Computed values

r²SCAN gives orthorhombic TlReO₃ [Cmcm] a magnetic moment per atom of 0.00 μ_B/atom. r2SCAN+rVV10 gives LaAsO3 [P21/m] a magnetic moment per atom of 0.00 μ_B/atom. r²SCAN gives the neutral V_O defect in tetragonal ordered Ba₀.₅Sr₁.₅MnTiO₆ [P-4m2] a change in net magnetic moment per vacancy of 1.19 μ_B. r²SCAN gives monoclinic Mn₂Fe₃(010) [C2/c] a workfunction of 4.05 eV. r²SCAN predicts that triclinic Cu₅InSi₂Se₈(1-11) [P1] has a surface formation energy of 0.37 J/m². r²SCAN predicts that the (013) surface of Mn3ZnB4 [Pmmm] has a surface formation energy of 1.79 J/m². r2SCAN+rVV10 gives rock-salt CaSe a shear modulus G of 37 GPa and a Young's modulus of 91 GPa. r²SCAN gives the neutral V_N defect in hexagonal WSi₂N₄ [P-6m2] (N-rich regime) an E_f of 4.88 eV. r²SCAN gives monoclinic MgTi₃V₂Si₂O₁₆ [C2/m] a ρ_calc of 3.52 g cm⁻³, an energy above the convex hull of competing phases of 81 meV per atom and an energy of cohesion of 6.24 eV/atom. r²SCAN predicts that TaW2Mo2 [P4/nmm] has a magnetic moment per atom of 0.00 μ_B/atom. r²SCAN predicts that α-ThSi2-type LaGe₂ [I4₁/amd] has a ρ_calc of 6.52 g cm⁻³, an energy above the convex hull of competing phases of 16 meV per atom, an energy of cohesion of 4.64 eV/atom and a density of states at the Fermi level of 0.39 per eV per atom. Experiment gives LaGe2 (I41/amd) a density of 7.059 g/cm³ (α-ThSi2 type, pycnometric). r²SCAN gives tetragonal ZrGeTe [P4/nmm] (without spin polarization) a ρ_calc of 6.76 g cm⁻³, an energy of cohesion of 4.84 eV/atom and a density of states at the Fermi level of 0.216 per eV per atom. Experimentally, ZrGeTe (tetragonal, P4/nmm) has a density of 7.66 g/cm³ (X-ray density). r²SCAN gives orthorhombic TaMoB₃(170) [Cmcm] a surface formation energy of 2.29 J/m². HSE gives monoclinic Ta₄O₉ [C2/c] a calculated lowest direct bandgap of 1.57 eV, a ρ_calc of 9.31 g cm⁻³ and an energy above the convex hull of competing phases of 40 meV per atom. r2SCAN+rVV10 gives tetragonal ordered Na₀.₅Li₀.₅CdAlF₆ [I4₁/acd] a calculated bandgap energy of 5.57 eV. r2SCANh gives Sr23CePoTe7O48 [P-1] a ρ_calc of 5.60 g cm⁻³. r²SCAN predicts that trigonal Ni₅Al₄Ge₂ [P-3m1] has a calculated bandgap energy of 0.00 eV. r²SCAN gives HfSnN2 [R-3m] an atomic volume of 14.0 Å³/atom. r²SCAN predicts that Ca7Ag24CuF48 [Cmm2] has an atomic volume of 15.8 Å³/atom. RPA, on RPBE's structures predicts that the (101) surface of TaMnSi4 [P4/mmm] (sites: 1) has a RPA adsorption energy of H of -0.28 eV. r2SCAN+rVV10 predicts that orthorhombic NaZn₃GaSe₅ [P2₁2₁2₁] has an atomic volume of 22.6 Å³/atom. r2SCAN+rVV10 predicts that monoclinic CuCrP₂S₆ [P2₁/c] has a K0 of 38 GPa. r²SCAN predicts that tetragonal BaW₂₄Al₆B₂₄ [P-42m] has a ΔEf of -0.34 eV/atom. r2SCAN+rVV10 gives the (111) surface of KNaGa2Te4 [C2/c] (against: water) (remark: a learned potential puts a cut that couldn't be used 0.07 J/m² lower) a semilocal ionisation potential IP = E_vac − EV of 4.83 eV and an electron affinity χ from a semilocal functional of 3.37 eV. r²SCAN predicts that InAlP2 [P-4m2] has a ΔEf of -0.55 eV/atom. r²SCAN predicts that tetragonal TiMnFe₂Ni₄Sb₄(110) [P-42m] has a ΔE_ads of undissociated NH₃ at the r²SCAN level of -1.33 eV. r²SCAN predicts that orthorhombic K₂BaAu₄ [Pmma] has a magnetic moment per atom of 0.00 μ_B/atom. the study of adsorption in HSE06 (starting from r2SCAN's structures) gives monoclinic Bi₈Cu₇S₁₅(001) [Pm] an adsorption energy E_ads of H at the HSE06 level of 0.08 eV, an adsorption energy E_ads of S at the HSE06 level of 1.09 eV and a HSE06 adsorption energy difference ΔE_H* − ΔE_S* of -1.01 eV. HSE06+TS (on r2SCAN+D4's structures, with its gain from restacking) predicts that monoclinic ZrBi₃ [P2₁/m] (scheme: MBD-FI, parts: layers) has an exfoliation energy from HSE06 with the Tkatchenko–Scheffler correction of 36.8 meV/Å^2. HSE predicts that orthorhombic Lu₃NbO₇ [C222₁] has a calculated bandgap energy of 4.27 eV. When Lu3NbO7 (alloy, Fm-3m) is measured, the band gap is 3.8 eV (absorption edge in optical transmission). r2SCAN+rVV10 gives orthorhombic DyAl₃C₃ [Pbca] an atomic volume of 12.4 Å³/atom. an estimate of Ce³⁺'s light (PBEsol ΔSCF and a learned potential's force constants, scaled to measurement) predicts that rhombohedral Rb₂Y₃BO₄N₂ [R-3m] has a predicted energy of the 5d–4f luminescence of Ce³⁺ of 2.09 eV.